{"compound": "Sr2PdAgP2", "space_group": "#187", "method": "PET-OMat-S (machine-learned potential)", "volume [Å³/atom]": 23.1}
{"compound": "SbOBr", "space_group": "P4/nmm", "method": "r²SCAN", "volume [Å³/atom]": 20.8}
{"compound": "HfTiSe4", "space_group": "#10", "system": "(100) biaxial strain, ε = -1%", "method": "r2SCAN+D3(BJ)", "volume [Å³/atom]": 23.2}
{"compound": "SrAu2GeS2Se2", "space_group": "#5", "method": "r2SCAN+rVV10", "volume [Å³/atom]": 25.2}
{"compound": "Cd3Hg2Zn2Se7", "space_group": "#160", "method": "Stillinger-Weber (force field)", "volume [Å³/atom]": 26.3}
{"compound": "GaAl2N3", "space_group": "#129", "system": "(110) biaxial strain, ε = -2.4%", "method": "GGA-PBEsol", "volume [Å³/atom]": 8.4}
{"compound": "MgTiPtCu", "space_group": "F-43m", "method": "WC", "volume [Å³/atom]": 14.9}
{"compound": "CsHS (cesium bisulfide)", "space_group": "#160", "method": "r²SCAN", "volume [Å³/atom]": 31.1}
{"compound": "HfTiNiSi3", "space_group": "#38", "method": "vdW-DF3-opt2", "volume [Å³/atom]": 14.9}
{"compound": "Ca2PtBi3", "space_group": "#155", "method": "PET-OMat-S (machine-learned potential)", "remark": "doubtful: this method may have relaxed the cell to another structure than the given one", "volume [Å³/atom]": 31.0}
{"compound": "CaCu2In", "space_group": "#123", "method": "vdW-DF-cx", "volume [Å³/atom]": 18.9}
{"compound": "In4P2AsSb", "space_group": "#121", "method": "GGA-PBEsol", "volume [Å³/atom]": 28.2}
{"compound": "Mg2SiO4 (dimagnesium silicate)", "space_group": "#164", "system": "[11-20] axis strained uniaxially by +3.6%", "method": "GGA-PBEsol", "volume [Å³/atom]": 10.7, "experiment": "unstrained Mg2SiO4 (Pnma): volume = 10.34 Å³/atom (diffraction)"}
{"compound": "monoclinic AlNbO4", "space_group": "C2/m", "method": "GGA-PBEsol", "volume [Å³/atom]": 11.8}
{"compound": "TaNb5Fe2", "space_group": "#139", "method": "PET-OMat-S (machine-learned potential)", "volume [Å³/atom]": 16.5}
{"compound": "Pb5Se4Te", "space_group": "#166", "method": "HISS", "volume [Å³/atom]": 30.1}
{"compound": "BaAg2Si2", "space_group": "#139", "system": "(110) biaxial strain, ε = +1%", "method": "PET-OMat-S (machine-learned potential)", "volume [Å³/atom]": 22.3}
{"compound": "AgCu2Pt", "space_group": "I-4m2", "method": "r2SCAN+SOC", "volume [Å³/atom]": 13.9}
{"compound": "EuRuIrGe2", "space_group": "#22", "method": "MACE-MPA-0 (machine-learned potential)", "volume [Å³/atom]": 19.1}
{"compound": "Cu3Au-type PtNi3", "system": "(110) biaxial strain, ε = -1%", "method": "HSE", "remark": "doubtful: the cell isn't fully relaxed", "volume [Å³/atom]": 12.6}
{"compound": "Zr4AgGa", "space_group": "#97", "method": "MACE-MPA-0 (machine-learned potential)", "volume [Å³/atom]": 21.2}
{"compound": "AlSc4Zr", "space_group": "P4/mmm", "method": "r²SCAN", "volume [Å³/atom]": 22.8}
{"compound": "Si2N2O", "space_group": "Cmc21", "system": "-1.5% biaxial strain in the (010) plane", "method": "r²SCAN", "volume [Å³/atom]": 11.6, "experiment": "unstrained Si2N2O (Cmc21): volume = 11.82 Å³/atom (diffraction)"}
{"compound": "CsPbInCl6", "space_group": "#149", "method": "MACE-MPA-0+D3(BJ) (machine-learned potential)", "volume [Å³/atom]": 36.9}